PBE gives the (11-20) MgAl surface [R-3m, rhombohedral] (9.2 Å slab) a calculated energy band gap of 0.00 eV. Experimentally, bulk MgAl (phase not stated) has a band gap of 0 eV (metallic, no gap).

LAK predicts that a magnesium atom occupying a lithium lattice site (MgLi) in NaLiNb2O6 [R3, rhombohedral] (substituted fraction x = 1/4) (remark: doubtful) has a total spin magnetic moment of the cell of 0.407 μ_B and a largest atomic spin magnetic moment of 0.134 μ_B.

PBE+D3(BJ) gives a freestanding sheet of InGaSe2 [P63mc, hexagonal] (3L) a cleavage energy of 0.30 J m⁻².

r²SCAN gives WTi3O8 [Cmmm, orthorhombic] (remark: doubtful) a DOS within ~0.4 eV of EF of 0.377 states/eV per atom and a spin polarization ratio near the Fermi energy of 62.01 %.

LAK predicts that the (11-20) surface of NaBiSSe [R3m] (8.3 Å film) has a calculated energy band gap of 2.10 eV.

PBEsol gives MoRu [P-6m2] (under +1.2% of biaxial strain in the (0001) plane) a DOS within ~0.4 eV of EF of 0.971 states/eV per atom.

PBEsol predicts that a neutral Ga vacancy in InGaS2 [Pmn21] (32-atom cell) has a mean outward NN displacement Δr around the defect of -0.185 angstrom and a maximum atomic displacement in the host lattice of 0.821 angstrom.

PBE gives the (001) CaC2 surface [Cmcm, orthorhombic] (11.9 Å slab) a DOS within ~0.2 eV of EF of 0.233 states/eV per atom.

PBE+D3 gives a sheet of BiInSe3 [P21/m] (1 layer) a formation enthalpy of -0.40 eV/atom.

PBE predicts that a neutral Al vacancy (site 2 of 5) in GaAl5N6 [Cm] (36-atom cell) has a mean outward NN displacement Δr around the defect of 0.207 angstrom and a maximum atomic displacement in the host lattice of 0.216 angstrom.

LDA predicts that the (001) LiCoAs surface [P4/nmm, tetragonal] (6.1 Å slab) (remark: doubtful) has a vacuum work function of 3.20 eV.

r²SCAN predicts that the (11-20) AlB2-type CrB2 surface (5.9 Å slab) has a vacuum work function of 5.51 eV. Experimentally, CrB2 (P6/mmm) has a work function of 3.18 eV (extrapolated to 0 K from linear high-temperature dependence).

r²SCAN predicts that a nitrogen atom occupying an oxygen lattice site (NO) (next to 2 Ta) in Pb2ZrTaO6 [P4/mmm, tetragonal] (4.17% N substitution) has a DOS within ~0.4 eV of EF of 0.346 states/eV per atom.

HSE06 gives the (001) surface of γ-SnF2 [P41212] (10.2 Å film) a calculated minimum direct energy gap of 3.930 eV.

revTPSS predicts that the (0001) SrCd2As2 surface [P-3m1, trigonal] (14.7 Å slab) has a CBM depth below vacuum of 3.64 eV.

PBEsol predicts that thortveitite-type Mg2As2O7 [C2/m] has a shortest interatomic distance of 1.696 angstrom.

HSE06@PBE gives a freestanding sheet of Sb2SeS2 (remark: doubtful) a CBM depth below vacuum of 3.98 eV.

PBE gives Ag2S [Cmcm, orthorhombic] (at a (001) biaxial strain of -1%) a calculated largest eigenvalue gap in the neighborhood of the Fermi level of 1.118 eV and a calculated E_LUMO − E_HOMO of 1.118 eV. As measured, unstrained Ag2S (monoclinic phase I (distorted anti-PbCl2 type), P21/c) has a band gap of 0.9 eV (synchrotron IR transmission).

vdW-DF-cx gives an oxygen atom occupying a fluorine lattice site (OF) in RhF3 [R-3c, rhombohedral] (4.17% O substitution) a total spin magnetic moment of the cell of 1 μ_B and a largest atomic spin magnetic moment of 0.431 μ_B.

HSE06 gives a freestanding sheet of BiSb3Te6 [Cm, monoclinic] (3L) an E_vac − E_VBM of 4.77 eV.

MS2 predicts that a sheet of 1T-PtSe2 [P-3m1] (2 layers) has an E_vac − E_VBM of 4.98 eV.

PBEsol gives a neutral Y vacancy in Y2BiO2 [I4/mmm] (under -0.75% of biaxial strain in the (001) plane (on the ordered crystal's own axes), 25-atom cell) a DOS within ~0.4 eV of EF of 0.227 states/eV per atom.

PBE+D4 gives ZnTe [P63mc, hexagonal] a calculated energy band gap of 1.36 eV. Measurements on ZnTe (zincblende, F-43m) find a band gap of 2.3 eV.

PBE+D3(BJ) gives a sheet of YNbSe4 [P2/m] (2 layers) an average nearest-neighbor distance of 2.626 angstrom, an out-of-plane distance between the outermost atoms of 9.180 angstrom and an average spacing between neighboring layers of 5.940 angstrom.

r²SCAN predicts that HfZrCrN3 [P3m1, trigonal] has a DOS within ~0.4 eV of EF of 0.265 states/eV per atom and a largest atomic spin magnetic moment of 2.118 μ_B.

LDA predicts that a neutral Mo vacancy (site 2 of 2) in delta-MoN [P63mc] (32-atom cell) has a DOS within ~0.4 eV of EF of 0.425 states/eV per atom.

PBEsol gives a freestanding sheet of tetradymite (Bi2Te2S) (2L) a CBM depth below vacuum of 4.66 eV.

HSE03 predicts that a freestanding sheet of GaTe has an E_vac − E_VBM of 5.39 eV.

PBE predicts that the (11-20) h-MgO surface (5.2 Å slab) (remark: doubtful: it includes the strain energy of another functional's geometry) has a surface energy σ of 1.13 J m⁻². Measurements on MgO (Fm-3m) find a surface energy of 1.2 J/m² (298 K).

PET-OMAD-S (machine-learned potential) predicts that the (11-20) surface of TiS [P-6m2] (8.1 Å film) has a surface energy σ of 1.77 J m⁻².

r²SCAN gives the (11-20) In2GaSb3 surface [P3m1, trigonal] (9.0 Å slab) (remark: doubtful: it includes the strain energy of another functional's geometry) a surface energy σ of 0.44 J m⁻².

PBEsol gives a neutral Ta-on-Sn antisite in Ta6SnGe [Pm-3] (32-atom cell, from the pure elements) an energy of formation of -0.29 eV.